First-principles data

| Crystal | Symmetry | Case | Functional | Remark | V/N [Å3/atom] | lab value |
|---|---|---|---|---|---|---|
| Cr2GaNaO8 | C2/m | - | PET-MAD-S 1.6+D3(BJ) (machine-learned potential) | - | 12.8 | - |
| TiNbN | P4/nmm | - | mBEEF | - | 12.6 | - |
| C2CuRb | P42/mmc | - | BEEF-vdW | - | 26.6 | volume 25.13 Å³/atom (diffraction) |
| BCHf4 | I41md | - | MS0 | - | 16.9 | - |
| INiO6Rb | P312 | at p = 3 GPa | PBEsol | - | 14.5 | - |
| LaY5As6 | C2/m | - | PBEsol | - | 24.6 | - |
| gillespite-type CrO10Si4Sr | - | - | r2SCAN | - | 13.6 | volume 13.50 Å³/atom (diffraction) |
| Ti10Zn8GaGe | I4/mmm | - | SG4 | - | 14.9 | - |
| Co2Mn2Ni3 | Cmmm | - | r2SCAN | not the ground state | 11.6 | - |
| ZrNbS4 | P2/m | - | optB88-vdW | - | 21.1 | - |
| Cd3Be3Se2Te4 | Cm | - | HSE06 | - | 26.3 | - |
| ordered NaBr0.5I0.5 | R-3m | - | HSE06 | - | 30.2 | - |